Calculated properties

Crystal & Symmetry & Case & lab value & Method & Remark & Result \\
\hline
rhombohedral double perovskite Ba2BiSbO6 & - & - & - & HSE06 & doubtful: it includes the strain energy of another functional's geometry & formation energy -2.10 eV per atom \\
RuPSe & P21/c, #14 & pressurized to 6 GPa & - & PET-MAD-S 1.6 (machine-learned potential) & - & volume 15.9 Å³ per atom \\
BeO & F-43m & -1.5% biaxial strain in the (001) plane & unstrained BeO (P63mc): volume 6.90 Å³/atom (diffraction) & r²SCAN & - & volume 6.7 Å³ per atom \\
BN & F-43m, #216 & - & BN (hexagonal (layered), P63/mmc): smallest direct gap 6.42 eV (film, 300 K, photocurrent excitation spectroscopy) & ωB97X & - & theoretical smallest direct gap 15.87 eV \\
TaNO & C2/m & -4.5% uniaxial strain along [001] & - & r²SCAN & - & lowest optical phonon at the zone centre (negative if imaginary) 47.68 cm⁻¹; mean electronic relative permittivity 6.803; long-wavelength refractive index (mean over directions) 2.608 \\
PdAuNiSn2 & P3m1 & - & - & optB88-vdW & - & formation energy -0.15 eV per atom \\
SrSiAs2 & I-42d, #122 & - & - & PBEsol & - & elastic constant C33 46.80 GPa; elastic constant C44 18.03 GPa; Poisson's ratio (Hill average) 0.318; longitudinal speed of sound in a polycrystal 4.132 km/s; transverse speed of sound in a polycrystal 2.134 km/s; elastic Debye temperature 244.4 K \\
Nb3Ti3Ge2Si & P-62m, #189 & - & - & PBEsol & - & lowest optical phonon at the zone centre (negative if imaginary) 133.7 cm⁻¹ \\